DFT results

With DFT (PBEsol), we obtain for a sheet of Sn2Ge2P2IBr (-1.5% biaxial strain in its plane) (remark: doubtful) an E_vac − E_CBM of 4.32 eV. Calculations on AuBiCl4 [Cmmm] (at 3 GPa) with revPBE+D3(BJ) yield a cell volume per atom of 26.3 Å3/atom. With DFT (PBEsol), we obtain for cubic perovskite CsCdF3 [Pm-3m] a lowest ω_opt(Γ) (< 0 if imaginary) of 77.22 cm⁻¹. Calculations on rhombohedral magnesium germanium nitride (MgGeN2) [R-3m, rhombohedral] (-0.8% uniaxial strain along [0001]) with DFT (PBE) yield a mean lateral strain ε_lat of 0.073 %. Calculations on orthorhombic ZrVSiGe [Pmm2, orthorhombic] with vdW-DF-cx yield a mean density of states in a window of roughly ±0.2 eV centred on E_F of 0.852 states/eV per atom. With revTPSS, we obtain for hexagonal TiZrN2 [P-6m2, hexagonal] (+3% biaxial strain in the (10-10) plane) a mean density of states in a window of roughly ±0.2 eV centred on E_F of 0.310 states/eV per atom and a Fermi velocity averaged over the Fermi surface of 5.056 10⁵ m/s. Calculations on tetragonal LuSi2TaO8 [I-4, tetragonal] (+2.4% biaxial strain in the (001) plane) with DFT (PBE) yield a cell volume per atom of 10.2 Å3/atom. Calculations on theta-CuGa2 [P4/mmm] (+4.5% biaxial strain in the (001) plane) with DFT (r2SCAN) yield a cell volume per atom of 16.1 Å3/atom. As measured, unstrained CuGa2 (P4/mmm) has a volume of 15.59 Å³/atom (diffraction). With DFT (LDA), we obtain for tetragonal Fe3Co2Mn [P4/mmm, tetragonal] a net magnetic moment μ of 1.98 μB/atom. Calculations on cubic TiNbRu2 [Fm-3m, cubic] with DFT (PBEsol) yield a Fermi velocity averaged over the Fermi surface of 3.422 10⁵ m/s, a polycrystalline shear modulus in the Voigt-Reuss-Hill approximation of 73.20 GPa, a VRH Young's modulus of 199.8 GPa, an elastic constant C11 of 323.0 GPa, an elastic constant C12 of 207.2 GPa and an elastic constant C44 of 85.65 GPa. Calculations on monoclinic HfTi3Si4 [Pm, monoclinic] (+1.5% biaxial strain in the (001) plane) with DFT (PBEsol) yield a mean density of states in a window of roughly ±0.2 eV centred on E_F of 0.309 states/eV per atom. With HSE06@PBE, we obtain for trigonal Al4TeSeS2 [P3m1, trigonal] (at 3 GPa) a theoretical lowest direct band-gap energy E_dir of 2.014 eV. Calculations on monoclinic In3Ga4AlAs8 [Pm, monoclinic] with DFT (PBE) yield a ⟨d⟩ from the As site to its 4 NNs of 2.561 Å. Calculations on rhombohedral Cd5Sn [R32, rhombohedral] (+2% biaxial strain in the (0001) plane) with DFT (PBE) (remark: doubtful) yield a strain-induced change in total energy of 4.048 meV/atom. With PBEsol+D4, we obtain for tetragonal strontium carbide [I4/mmm, tetragonal] (+1.5% uniaxial strain along [110]) a lowest ω_opt(Γ) (< 0 if imaginary) of 176.9 cm⁻¹. With DFT (PBE), we obtain for Ge3Sn3N8 [P-6] (-1.2% biaxial strain in the (0001) plane) an a-axis lattice constant of 8.410 Å, a length of lattice vector c of 3.290 Å, a density of 5.654 g/cm3, an average nearest-neighbor distance ⟨d_NN⟩ of 1.908 Å, a distance from germanium to the closest atom in its first coordination shell of 1.844 Å and a maximum first-shell bond length around germanium of 1.910 Å.